Calculated properties

Compound & Symmetry & System & Theory & Result & experiment \\
\hline
monoclinic Cr$_{5}$S$_{8}$ & C2/m & - & r²SCAN+rVV10 & calculated band gap 0.0 eV & - \\
orthorhombic MnAuNbS$_{4}$ & I222 & - & r²SCAN+rVV10 & ΔH$_{f}$ -0.7 eV/atom & - \\
monoclinic La$_{2}$VO$_{5}$ & P2$_{1}$/c & - & r²SCAN+U & site magnetic moment (max.) 0.74 Bohr magnetons; μ_0M_s 0.00 T; lowest energy among non-FM spin configurations, referenced to FM -8 meV per magnetic atom & - \\
rhombohedral W$_{4}$Tc & R$\bar{3}$m & - & r2SCAN & shear modulus μ 154 GPa; elastic modulus 399 GPa & - \\
monoclinic IrV$_{2}$O$_{7}$ & P2$_{1}$/c & - & r²SCAN+rVV10 & theoretical density 6.61 g/cm3; energy above the convex hull of competing phases 19 meV atom⁻¹; E$_{coh}$ 5.77 eV/atom; DOS at the Fermi level 0.17 per eV per atom & - \\
rhombohedral Y$_{4}$Mn$_{3}$Ga$_{4}$Al & R3m & - & r2SCAN & magnetization M 0.0 Bohr magnetons per atom & - \\
monoclinic CrRh$_{3}$O$_{6}$ & P2$_{1}$/c & - & r²SCAN+U & site magnetic moment (max.) 2.42 Bohr magnetons; lowest energy among non-FM spin configurations, referenced to FM -2 meV per magnetic atom & - \\
spinel MgSc$_{2}$Se$_{4}$ & Fd$\bar{3}$m & (310)-oriented surface & r²SCAN+rVV10 & γ$_{surf}$ 0.8 J m-2 & - \\
triclinic Ba$_{3}$ScInN$_{4}$ & P$\bar{1}$ & - & r2SCAN & theoretical density 4.95 g/cm3; energy above the convex hull of competing phases 117 meV atom⁻¹; E$_{coh}$ 4.40 eV/atom; DOS at the Fermi level 0.16 per eV per atom & - \\
rhombohedral Y$_{9}$C & R$\bar{3}$m & - & r2SCAN & theoretical density 4.39 g/cm3; energy above the convex hull of competing phases 16 meV atom⁻¹; E$_{coh}$ 4.58 eV/atom; DOS at the Fermi level 0.44 per eV per atom & - \\
LiCoPO4 & Pnma & - & HSE06 & magnetization M 0.0 Bohr magnetons per atom & saturation moment per atom = 0.5143 μB (olivine, orthorhombic, along b, pulsed-field magnetization) \\
monoclinic Nb$_{8}$Mn$_{12}$Be$_{3}$Al & P2/m & - & r2SCAN & site magnetic moment (max.) 2.74 Bohr magnetons; μ_0M_s 0.00 T; magnitude of the spin polarization at the Fermi level 0.00 % & - \\
ZnSn2SiO5 & P212121 & - & r²SCAN+rVV10 & mean atomic volume 15 Å3/atom & - \\
monoclinic Hf$_{3}$O$_{7}$ & C2/m & - & r²SCAN+rVV10 & mean atomic volume 12 Å3/atom & - \\
AgCrVO4 & Pmmn & - & r²SCAN+U & magnetization M 0.0 Bohr magnetons per atom & - \\
AgZn2InSe4 & I-42m & - & HSE06 & calculated min. direct gap 1.53 eV & - \\
monoclinic CuAlSn$_{2}$ & C2 & - & r2SCAN & magnetization M 0.0 Bohr magnetons per atom & - \\
tetragonal V$_{9}$Cr$_{3}$Ni$_{4}$ & P4$_{2}$/mmc & - & r2SCAN & calculated band gap 0.0 eV & - \\
monoclinic Sr$_{6}$ZrTi$_{3}$Tc$_{2}$O$_{18}$ & C2/m & - & LDA+U, by the generalised Bloch theorem & spin-spiral energy gain over the lowest collinear state from the generalized Bloch theorem 2.8 meV per magnetic atom; spin-spiral period from the generalized Bloch theorem 20 angstrom & - \\
ThVN3 & R3m & - & r2SCAN & magnetization M 0.0 Bohr magnetons per atom & - \\
Mn2FeS3 & I4/mmm & (001) surface & r2SCAN & ionization energy 4.4 eV & - \\
hexagonal TiFe$_{2}$GaC$_{2}$ & P6$_{3}$/mmc & double counting: fixed, bands: r2scan, kelvin: 600 & r²SCAN+DMFT at 600 K with a fixed double counting & magnetic-ion character at the poorer band edge in DMFT, set to 0 if gapless or if a wide band determines the gap 0.00 % & - \\
trigonal Na$_{2}$Mg$_{6}$(CO$_{3}$)$_{7}$ & P$\bar{3}$c1 & species: H2O & HSE06 & energy liberated on incorporation of H$_{2}$O 0.60 eV per molecule; H$_{2}$O mass uptake (step 1) 0.00 % & - \\
monoclinic Al$_{2}$C & P2$_{1}$/c & - & r2SCAN & theoretical density 2.85 g/cm3; energy above the convex hull of competing phases 47 meV atom⁻¹; E$_{coh}$ 5.06 eV/atom; DOS at the Fermi level 0.09 per eV per atom & - \\